Calculated properties

1. WTiO4 in I-4m2, +1% biaxial strain in the (001) plane: PBE volume 11.4 Å³/atom
2. IrPt$_3$ in P4/mmm, under +3.6% shear between [100] and [001]: PBE density of states within about 0.2 eV of the Fermi level 1.692 states/eV per atom, energy relative to the unstrained cell 6.391 meV/atom, shear stress 3.707 GPa
3. LiPdGa2 in Fm-3m: MACE-MPA-0 (machine-learned potential) (remark: without LO-TO splitting) highest zone-center phonon 323 cm-1
4. tetragonal CsO$_2$, (001) plane strained biaxially by +2%, remaining dimensions unchanged: PBEsol density of states within about 0.2 eV of the Fermi level 2.209 states/eV per atom, mean Fermi velocity 0.991 10⁵ m/s, energy relative to the unstrained cell 2.924 meV/atom, mean in-plane stress, positive in tension 0.973 GPa
5. CrVO$_3$ in R32: PBE+U (remark: doubtful: the run may have ended in a false, metastable or unconverged electronic or spin state) theoretical band gap 0.00 eV
6. Ag$_2$CoMnO$_4$ in I-4m2: PW91 magnetic moment 0.81 μB/atom
7. D022 MoAl$_3$, +0.8% strain applied along the [110] axis: LDA density of states within about 0.2 eV of the Fermi level 0.787 states/eV per atom, mean Fermi velocity 2.960 10⁵ m/s
8. Mg4Zn3O7 in R-3m: SevenNet-l3i5 (machine-learned potential) formation energy -2.10 eV/atom
9. MoTiCN in P4/mmm: PBEsol density of states within about 0.2 eV of the Fermi level 0.491 states/eV per atom, mean Fermi velocity 6.339 10⁵ m/s
10. Hf$_2$N$_2$S in P6$_3$/mmc, biaxial ε$_∥$ = -3%, (0001) plane: r2SCAN+rVV10 hole mass (harmonic mean over directions) 0.427 m_e
11. Cs$_2$ZrF$_4$I$_2$ in P4/mmm: PET-MAD-S 1.6 (machine-learned potential) lowest optical phonon at the zone centre (negative if imaginary) 38.45 cm⁻¹
12. Hg$_2$ZnTe$_3$ in C2, uniaxial strain ∥ [100]: +1%, transverse dimensions constant: HSE06 theoretical band gap 1.31 eV
13. Pt$_7$Si$_4$ in Imm2, under 4 GPa pressure: optB88-vdW volume 15.0 Å³/atom
14. MgZnO$_2$ in Cmmm, biaxial ε$_∥$ = +0.8%, (001) plane: r2SCAN (remark: without LO-TO splitting) highest zone-center phonon 602 cm-1
15. InN, biaxial ε$_∥$ = -2.25%, (0001) plane: PET-OMat-S+D3(BJ) (machine-learned potential) (remark: without LO-TO splitting) highest zone-center phonon 575 cm-1 [expt.: InN (F-43m): highest zone-centre phonon 457 cm⁻¹ (film, Raman scattering)]
16. Li3SbO4 in I4/mmm, +1.6% biaxial strain in the (001) plane: vdW-DF-cx energy relative to the unstrained cell 4.304 meV/atom, mean in-plane stress, positive in tension 4.267 GPa
17. HfSn$_3$O$_8$ in P-42m, under 4 GPa pressure: r2SCAN volume 11.1 Å³/atom
18. CoSi in P6$_3$/mmc, NiAs-type starting geometry: MACE-MPA-0 (machine-learned potential) energy relative to the P213 structure 258.4 meV/atom
19. BaSrZr$_2$O$_6$ in Amm2: r2SCAN theoretical smallest direct gap 4.117 eV
20. cubic Na3SbSe4 in I-43m, +2% biaxial strain in the (001) plane, other dimensions held: GLLB-SC theoretical band gap 2.15 eV
21. CsCuI$_3$ in P6$_3$/mmc: PET-OMat-S (machine-learned potential) lowest optical phonon at the zone centre (negative if imaginary) -37.88 cm⁻¹
22. Cd3ZnS3Se in Pm, +0.75% uniaxial strain along [010]: r2SCAN hole mass (harmonic mean over directions) 0.390 m_e, energy relative to the unstrained cell 0.192 meV/atom, uniaxial stress, positive in tension 0.404 GPa
23. hexagonal diamond Si: LDA volume 19.7 Å³/atom [expt.: Si (Fd-3m): volume 20.02 Å³/atom (diffraction)]
24. MgCd$_2$S$_3$ in P6$_3$mc, biaxial ε$_∥$ = +2%, (10-10) plane: PBE electron effective mass 0.17 m_e
25. MoReTe4 in P-6m2, at 4 GPa: LDA volume 22.2 Å³/atom
26. MoS$_2$, nanosheet, uniaxial strain ε$_{xx}$ = +0.5%, x ∥ shortest lattice vector: LDA electron affinity 4.19 eV
27. BaCaPd$_2$Si$_2$ in Pmm2: PBEsol formation energy -0.62 eV/atom
28. PbTi$_2$VO$_7$ in P2$_1$/m: PBE+U formation energy -2.88 eV/atom
29. Hf$_2$Ti$_2$CN$_3$ in Cm, (001) plane strained biaxially by +1.6%, remaining dimensions unchanged: r2SCAN density of states within about 0.2 eV of the Fermi level 0.365 states/eV per atom, energy relative to the unstrained cell 10.66 meV/atom, mean in-plane stress, positive in tension 9.768 GPa
30. MgCdGe$_2$O$_6$ in R3: PET-OMAD-S (machine-learned potential) lowest optical phonon at the zone centre (negative if imaginary) 128.8 cm⁻¹
31. MgSnZn$_2$O$_4$ in P-42m, under 4 GPa pressure: PBE0@PBE theoretical band gap 2.09 eV
32. hexagonal BN: LDA bulk modulus 151 GPa [expt.: bulk modulus 36.5 GPa (hexagonal)]